Computed values

According to PBEsol, CdCoFe₁₄ in #65 has a net magnetization of 2.10 μ_B/atom. Experimentally, N2 (Pa-3) has an optical gap of 8.5 eV (film, 6 K, VUV absorption). According to r²SCAN+D3(BJ), N in Immm (at 3 GPa) has a calculated minimum direct energy gap of 7.415 eV. At the r2SCAN level, Ag₂LiSe₂Tl in #164 shows a formation energy from the elements of -0.48 eV/atom. According to EV93, Ge₃La₂PdRh₂ in #38 (on the lattice of La2Rh2PdSi3) has a calculated electronic band gap of 0.00 eV. At the HSE06 level, Ti2Te3 in R-3 (+3% biaxial strain in the (10-10) plane) shows an average volume per atom of 25.7 Å³/atom. According to HSE06, Cd₇STe₆ in #160 (-0.5% biaxial strain in the (0001) plane) has an average volume per atom of 33.6 Å³/atom. At the MACE-MPA-0 (machine-learned potential) level, Ag₃Pt₁₂Sn in #123 shows a bulk modulus K of 184 GPa. At the AM05 level, FeH₃Na in #194 (spins up-down-up-down) (remark: doubtful) shows a total energy with respect to the ferromagnetically initialised state of 138.5 meV per Fe atom. Experimentally, C6H16O14 (P-1) has a volume of 7.50 Å³/atom (295 K, diffraction). According to rVV10, C₆H₁₆O₁₄ in #2 has an average volume per atom of 7.4 Å³/atom. At the PET-OMat-S (machine-learned potential) level, As₂B₂GaSb in #44 (+0.5% biaxial strain in the (100) plane) shows an average volume per atom of 18.3 Å³/atom. At the r2SCAN level, AgCuZn₄ in #12 (-4.5% biaxial strain in the (100) plane, other dimensions held) shows a N(E) within ~0.2 eV of E_F of 0.189 states/eV per atom, a strain-induced change in total energy of 49.35 meV atom⁻¹ and an avg. in-plane stress (+ = tension) of -14.06 GPa. According to rev-vdW-DF2, S₂Se₆VW₃ in #187 has a net magnetization of 0.07 μ_B/atom. According to rMS-RPBEl, AuSbZn in #186 (-3% biaxial strain in the (0001) plane) has a calculated electronic band gap of 0.00 eV. At the HSE06@PBE level, a sheet of BiOBr shows a calculated electronic band gap of 3.35 eV. At the PBEsol level, LaO₆PtSb in #163 shows a formation energy from the elements of -1.89 eV/atom. At the r2SCAN level, AgMnTe₂Tl in #22 shows a net magnetization of 0.00 μ_B/atom.